{"compound": "monoclinic YSc2Al2N5", "space_group": "C2/m", "method": "DFT-PBE", "volume [Å³/atom]": 11.1}
{"compound": "3R-MoSe2", "space_group": "R3m", "system": "two-dimensional (2D) nanosheet, layer count 2", "method": "optB88-vdW", "theoretical smallest direct gap [eV]": 1.420, "experiment": "bulk MoSe2 (P63/mmc): smallest direct gap 1.57 eV (300 K, A exciton transition energy, exciton binding not added)"}
{"compound": "TiSi", "system": "(010) thin film, approximately 7 Å thick, with Al on the outermost Si sites", "method": "AM05", "work function [eV]": 3.93}
{"compound": "monoclinic Sn3S2", "space_group": "P2_1/m", "system": "two-dimensional (2D) nanosheet, layer number N = 1", "method": "rev-vdW-DF2", "mean distance to the nearest neighbour [Å]": 2.583, "height between the outermost atoms [Å]": 6.462, "lattice constant a [Å]": 3.716, "lattice constant b [Å]": 10.46}
{"compound": "monoclinic ordered Hf1.5Zr1.5N2", "space_group": "Cm", "method": "PET-OMat-S (machine-learned potential)", "volume [Å³/atom]": 14.4}
{"compound": "triclinic CuSnF6", "space_group": "P-1", "method": "DFT-r2SCAN", "largest spin moment on one atom [μB]": 0.805}
{"compound": "monoclinic Mg2SiGeO6", "space_group": "Cm", "method": "DFT-PBE", "density [g/cm³]": 4.089, "mean distance to the nearest neighbour [Å]": 1.829, "lattice constant a [Å]": 11.04, "lattice constant b [Å]": 2.911, "lattice constant c [Å]": 6.436, "β of the conventional cell [°]": 105.5}
{"compound": "Cu2SnS3", "space_group": "Cc", "system": "(010) surface, 17.1 Å film", "method": "DFT-PBEsol", "ionization energy [eV]": 4.93, "experiment": "Cu2SnS3 (Cc): ionisation energy 5.18 eV (powder, photoemission yield spectroscopy)"}
{"compound": "trigonal CaZnO2", "space_group": "P3m1", "system": "V_O^× (site 5 of 6), 36-atom supercell", "method": "DFT-PBE", "theoretical widest gap near the Fermi level [eV]": 0.971, "theoretical gap between filled and empty levels [eV]": 0.905}
{"compound": "vacancy-ordered double perovskite Cs2PtI6", "system": "(111) slab, 19.5 Å thick film", "method": "DFT-r2SCAN", "ionization energy [eV]": 5.63}
{"compound": "Ti2Mo2CN", "space_group": "I-4m2", "system": "(100) surface, 8.5 Å film", "method": "RPBE", "density of states within about 0.2 eV of the Fermi level [states/eV per atom]": 0.747}
{"compound": "Al2PAs", "space_group": "R3m", "system": "Cd substituting for Al (next to 3 As and 1 P), 1 in 14", "method": "DFT-PBEsol", "substitution energy [eV]": 1.75}
{"compound": "C11b NbSi2", "system": "(001) slab, 16.3 Å thick film", "method": "DFT (LDA)", "density of states within about 0.2 eV of the Fermi level [states/eV per atom]": 0.324}
{"compound": "InAlPAs", "space_group": "R3m", "system": "neutral P interstitial, under -1.5% of biaxial strain in the (0001) plane (on the ordered crystal's own axes), 28-atom cell", "method": "vdW-DF-cx", "remark": "doubtful: the moment doesn't fit the electron count, so bands are partly filled on this k-mesh", "net spin moment of the cell [μB]": 0.708, "largest spin moment on one atom [μB]": 0.213}
{"compound": "orthorhombic Cu3NbSe2S2", "space_group": "Cmm2", "method": "DFT-HSE06", "theoretical band gap [eV]": 2.37}
{"compound": "PbSnTe2", "space_group": "C2/m", "system": "(010) surface, 11.5 Å film", "method": "DFT-PBE", "ionization energy [eV]": 4.35}
{"compound": "monoclinic RuCoNi", "space_group": "P2_1/m", "system": "(100) slab, 8.7 Å thick film", "method": "DFT-PBEsol", "net magnetic moment [μB/atom]": 0.71}
{"compound": "triclinic ordered PdAs1.5P0.5", "space_group": "P1", "method": "DFT (LDA)", "density [g/cm³]": 7.160, "mean distance to the nearest neighbour [Å]": 2.335, "lattice constant a [Å]": 4.579, "lattice constant b [Å]": 4.599, "lattice constant c [Å]": 5.996, "mean distance from As to its 4 nearest neighbours [Å]": 2.403}
{"compound": "trigonal TiNbN2", "space_group": "P3m1", "system": "(11-20) slab, 9.6 Å thick film", "method": "DFT-PBE", "density of states within about 0.2 eV of the Fermi level [states/eV per atom]": 0.544}
{"compound": "orthorhombic Ag2Tl2AsCl", "space_group": "Pmn2_1", "system": "(100) slab, 6.9 Å thick film", "method": "DFT-PBEsol", "ionization energy [eV]": 4.54}
{"compound": "monoclinic ZrTiP2Cl2", "space_group": "Pm", "method": "DFT (LDA)", "remark": "doubtful", "hole mass (harmonic mean over directions) [m_e]": 1.242}
{"compound": "triclinic Sn3Se2S4", "space_group": "P-1", "system": "two-dimensional (2D) nanosheet, layer count 2", "method": "PBE+D3(BJ)", "cleavage energy [J/m2]": 0.34}
{"compound": "monoclinic ordered Mg0.375Zn0.625O", "space_group": "Pm", "system": "Mg_Zn^× (site 2 of 5), 32-atom supercell", "method": "PBE+D3(BJ)", "theoretical widest gap near the Fermi level [eV]": 1.617, "theoretical gap between filled and empty levels [eV]": 1.617}
{"compound": "tetragonal ordered Sr0.5Ca0.5Te", "space_group": "P4/mmm", "system": "(110) slab, 16.2 Å thick film", "method": "DFT-r2SCAN", "electron affinity [eV]": 2.57}
{"compound": "rhombohedral ordered InP0.5Sb0.5", "space_group": "R3m", "method": "DFT-PBE", "volume [Å³/atom]": 31.4}
{"compound": "monoclinic Hf3S4", "space_group": "C2/m", "method": "DFT-PBE", "theoretical band gap [eV]": 0.00}
{"compound": "tetragonal Sr2HfZrO6", "space_group": "I4/m", "system": "(100) slab, 11.5 Å thick film", "method": "DFT (LDA)", "electron affinity [eV]": 2.22}
{"compound": "Sn2GeSe6", "space_group": "C2/m", "method": "SCAN", "hole mass (harmonic mean over directions) [m_e]": 0.423}
{"compound": "zinc-blende BP", "space_group": "F-43m", "system": "(110) surface, 16.0 Å film", "method": "PET-OMAD-S+D3(BJ) (machine-learned potential)", "surface energy [J/m2]": 2.71}
{"compound": "cubic K", "space_group": "Fm-3m", "method": "DFT-r2SCAN", "density of states within about 0.4 eV of the Fermi level [states/eV per atom]": 0.770}
{"compound": "tetragonal Cd2HgS3", "space_group": "I-4m2", "system": "V_Hg^×, in-plane strain: +1% biaxial, plane: (001), cell size: 30 atoms, μ_i = μ_i(pure element)", "method": "DFT-r2SCAN", "remark": "doubtful: it includes the strain energy of another functional's geometry", "formation energy [eV]": 2.97}
{"compound": "TlInS2-III", "space_group": "P6_3/mmc", "system": "(11-20) slab, 9.6 Å thick film", "method": "DFT-PBEsol", "ionization energy [eV]": 4.67}